| formula | symmetry | system | measured | functional | remark | result |
|---|---|---|---|---|---|---|
| hexagonal Mo2BP | P63/mmc, #194 | in the unit cell of Ta2BP | - | OFR2 | - | density of states within about 0.2 eV of the Fermi level 0.675 states/eV per atom |
| monoclinic Pt3TeS2Se3 | Cm, #8 | uniaxial strain ε = -2% along [010] | - | r2SCAN+D3(BJ) | - | lattice constant a 12.49 Å; lattice constant b 3.646 Å; lattice constant c 8.477 Å; density 8.838 g/cm³; mean distance to the nearest neighbour 2.469 Å; shortest distance from S to its first shell of neighbours 2.390 Å |
| cubic GaTaO4 (gallium tantalate) | F-43m, #216 | - | - | WC | - | shear modulus (Hill average) 17.00 GPa; Young's modulus (Hill average) 48.02 GPa; elastic constant C11 105.3 GPa; elastic constant C12 84.02 GPa; elastic constant C44 23.24 GPa |
| Mg2Cd2ZnTe5 | R3m | +2.25% shear strain between [0001] and [1-100] | - | HSE12 | - | computed smallest direct gap 2.309 eV |
| L10 PdMn | - | - | PdMn (CuAuI type, P4/mmm): ordered moment = 4.4 μB (for Mn, 298 K, neutron diffraction) | HSE06 | not the ground state | density of states within about 0.2 eV of the Fermi level 0.338 states/eV per atom; spin polarisation near the Fermi level -18.27 %; largest spin moment on one atom 4.482 μB |
| cubic SrKP | F-43m, #216 | - | - | RPA@r2SCAN | - | formation energy -0.8 eV/atom |
| Sb4O4TeS | Cmmm | - | - | HSE06 | without LO-TO splitting | highest zone-center phonon frequency 450 cm-1 |
| cubic Rh7Ti | Fm-3m, #225 | (001)-plane biaxial strain: +2% | - | GGA-PBEsol | - | computed band gap 0.0 eV |
| tetragonal Al3PdIr2 | P4/mmm, #123 | - | - | vdW-DF3-opt2 | - | density of states within about 0.2 eV of the Fermi level 0.189 states/eV per atom |
| orthorhombic Pd2Sc | Fddd, #70 | - | - | PET-OMat-S (machine-learned potential) | - | bulk modulus 128 GPa |
| tetragonal NiRh2W | I4/mmm, #139 | - | - | HSE06 | - | formation energy -0.2 eV/atom |
| rhombohedral ordered Ga0.5Al0.5Sb | R3m, #160 | - | - | HSE06 | doubtful: it includes the strain energy of another functional's geometry | formation energy -0.3 eV/atom |
| tetragonal ZnCuSr2O4 | P4/mmm, #123 | (001)-plane biaxial strain: -1% | - | r²SCAN | - | volume 16 Å³/atom |
| tetragonal Sn2PdAg | P4/mmm, #123 | - | - | GGA-PBEsol | - | formation energy -0.2 eV/atom |
| tetragonal Fe4Re | I4/mmm, #139 | - | - | TM | - | net magnetic moment 1.8 μB/atom |
| tetragonal RuFeSc2 | P4/mmm, #123 | - | - | WC | doubtful: it includes the strain energy of another functional's geometry | energy of mixing from ScFe and ScRu in the Pm-3m structure 1.220 meV/atom |
| hexagonal AlNi2Y | P63/mmc, #194 | - | - | GGA-PBEsol | - | density of states within about 0.2 eV of the Fermi level 0.565 states/eV per atom; shear modulus (Hill average) 46.90 GPa; Young's modulus (Hill average) 121.5 GPa; elastic constant C11 198.7 GPa; elastic constant C12 89.07 GPa; elastic constant C13 57.45 GPa |
| orthorhombic silicon diselenide | Ibam, #72 | P = 0.5 GPa | SiSe2 (Ibam) at ambient pressure: volume = 28.25 Å³/atom (diffraction) | r2SCAN+D3(BJ) | - | volume 27 Å³/atom |
| tetragonal ordered ZrSiTe0.5Se0.5 | P4mm, #99 | - | - | LDA | - | density of states within about 0.4 eV of the Fermi level 0.215 states/eV per atom |
| rhombohedral ordered Hg0.2Zn0.8Se0.4Te0.6 | R3m, #160 | uniaxial strain ε = +2.4% along [11-20] | - | GGA-PBEsol | - | lowest optical phonon at the zone centre (negative if imaginary) 19.05 cm⁻¹ |
| trigonal Sn2AuNi | P-3m1, #164 | - | - | LDA | - | density of states within about 0.4 eV of the Fermi level 0.431 states/eV per atom |
| rhombohedral SrZnO2 (strontium zinc oxide) | R-3m, #166 | - | - | GGA-PBEsol | - | mean electron effective mass 0.52 m_e |
| cubic MnSi4 | Im-3m, #229 | - | - | HSE06 | - | computed band gap 0.0 eV |
| wolframite-type scandium tantalate | - | (010)-plane biaxial strain: -0.75% | - | HSE06+BSE | - | binding energy of the lowest direct exciton 0.645 eV; energy of the lowest bright exciton 5.343 eV; refractive index at 589 nm with excitons 2.259 |
| tetragonal In2BP3 | I-4m2, #119 | uniaxial strain ε = -1.5% along [001] | - | r²SCAN | - | lowest optical phonon at the zone centre (negative if imaginary) 57.23 cm⁻¹; mean lattice thermal conductivity at 300 K 11.92 W/(m K); lattice thermal conductivity across the c axis at 300 K 12.64 W/(m K); mean lattice thermal conductivity at 300 K with a single isotope of each element 11.97 W/(m K) |
| LiSrCuF6 | P312 | - | - | LDA | - | largest spin moment on one atom 1.089 μB |
| trigonal Pb3Mg3Se5Te | P3m1, #156 | in the unit cell of Mg3Cd3Se5Te | - | r²SCAN | - | mean distance to the nearest neighbour 2.625 Å; mean distance from the Pb site to its 4 nearest neighbours 2.868 Å |
| orthorhombic CoNb2Ti | Imm2, #44 | - | - | r²SCAN | - | volume 16 Å³/atom |
| tetragonal ZnZr3 | I4/mmm, #139 | - | - | r²SCAN | - | volume 21 Å³/atom |
| LaAu2Zn3 | P6/mmm | - | - | r²SCAN | - | volume 19 Å³/atom |
| Cu2CdSnSTe3 | Cm | at 1.5 GPa | - | GGA-PBEsol | - | lowest optical phonon at the zone centre (negative if imaginary) 41.17 cm⁻¹ |
| rhombohedral AlCu2Ba | R-3m, #166 | - | - | LAK | - | volume 24 Å³/atom |